PBEsol+D3 predicts that the (010) AsCuGa2Se2 surface (Cmc21, No. 36) (10.3 Å thin film) has an ionization energy of 4.94 eV.

WC gives the (110) CoFeSb2Ti2 surface (I-42d, No. 122) (6.2 Å thin film) a density of states within about 0.2 eV of the Fermi level of 0.751 states/eV per atom, a spin polarisation near the Fermi level of -35.46 % and a largest spin moment on one atom of 1.701 μB.

r2SCAN0 gives vanadium-site nickel (4-fold site) in beta-vanadium pentoxide (P21/m, No. 11) (1 of 8 replaced) a calculated widest gap near the Fermi level of 2.957 eV, a calculated gap between filled and empty levels of 2.957 eV, a net spin moment of the cell of 1 μB and a largest spin moment on one atom of 0.846 μB. Measurements on undoped V2O5 (Pmmn) find a band gap of 2.06 eV (powder, diffuse reflectance).

OFR2 gives nitrogen-site oxygen in manganese carbodiimide (R-3m, No. 166) (1 of 16 replaced) (remark: doubtful: it includes the strain energy of another functional's geometry) a substitution energy of 0.01 eV.

rVV10 gives a sheet of In3Ga3STe5 (Cm) (2 layers) (remark: doubtful) an electron affinity of 4.33 eV.

LDA predicts that the (100) 3C-IrO3Sr surface (5.6 Å thin film) has a density of states within about 0.2 eV of the Fermi level of 0.648 states/eV per atom.

PBEsol gives a neutral Au-on-Ti antisite (next to 4 Au and 8 Ti) in Ti4AuAg (P4/mmm) (24-atom cell, from the pure elements) a formation energy of 0.31 eV.

HSE06 predicts that a (110) slab of CoGaSc2 (thickness of about 9 Å, with substitution of the outermost Ga by Cu) has a calculated band gap of 0.00 eV.

PBEsol predicts that θ-alumina (C2/m, No. 12) has a calculated widest gap near the Fermi level of 4.521 eV and a calculated gap between filled and empty levels of 4.521 eV. As measured, Al2O3 (C2/m) has a band gap of 7.4 eV (θ).

evGW@r2SCAN predicts that Si substituting for Sn in AgBiSnS4 (Imma) (1 in 4) has a calculated widest gap near the Fermi level of 0.747 eV and a calculated gap between filled and empty levels of 0.747 eV.

r2SCAN predicts that the (010) surface of NaO3 (Imm2) (10.8 Å film) has a work function of 5.52 eV.

BEEF-vdW predicts that the neutral tin vacancy (next to 4 Sn) in ordered Sn0.3Ge0.7 (I-4m2, No. 119) (in the germanium-rich limit, using a cell of 30 atoms) (remark: doubtful: it includes the strain energy of another functional's geometry) has a formation energy of -0.40 eV.

SOGGA predicts that the (010) Al5CuRh6 surface (Cmmm, No. 65) (12.6 Å thin film) has a work function of 4.87 eV.

r2SCAN predicts that the (010) indium sulfide surface (Fddd, No. 70) (5.4 Å thin film) has an ionization energy of 6.55 eV.

PBEsol gives CuRh2 (P-3m1, No. 164) a density of states within about 0.4 eV of the Fermi level of 1.177 states/eV per atom.

HSE06 predicts that the (11-20) ordered In0.75Ga0.25Te surface (R-3m, No. 166) (6.4 Å thin film) has a density of states within about 0.2 eV of the Fermi level of 0.139 states/eV per atom.

PBEsol predicts that neutral ruthenium on the silver site in AgIrRu6 (P4/mmm, No. 123) (32-atom supercell, referenced to the pure elements) has a formation energy of -1.91 eV.

r2SCAN gives Ni4PdPt3Sn8 (I4mm, No. 107) a density of states within about 0.4 eV of the Fermi level of 0.361 states/eV per atom.

PBEsol predicts that the (001) Ca3FeN3 surface (Cmcm, No. 63) (5.0 Å thin film) has a mean distance to the nearest neighbour of 2.001 Å, a distance between the film's outermost nuclei of 2.617 Å and a shortest distance between two atoms of 1.748 Å.

r2SCAN gives the (110) AgTi2Zr3 surface (P4/mmm, No. 123) (10.8 Å thin film) a mean distance to the nearest neighbour of 2.904 Å, a distance between the film's outermost nuclei of 8.817 Å and a shortest distance between two atoms of 2.816 Å.

PET-MAD-S 1.6+D3(BJ) (machine-learned potential) gives the neutral tellurium vacancy (site 9 of 9) in BiSb5Te9 (P3m1, No. 156) (45-atom supercell, referenced to the pure elements) a formation energy of 1.85 eV.

PBEsol gives Al5AuPtSr (Imm2, No. 44) (remark: without LO-TO splitting) a highest zone-center phonon of 431 cm⁻¹.

r2SCAN predicts that the (110) Heusler AlHfNi2 surface (10.6 Å thin film) has a density of states within about 0.2 eV of the Fermi level of 0.575 states/eV per atom.

HSE03 gives a (101) slab of Cu4Ni2Y (slab thickness of about 8 Å, indexed in the ordered cell, Cu atoms nearest the surface replaced with Pd) (remark: doubtful) a density of states within about 0.2 eV of the Fermi level of 0.472 states/eV per atom.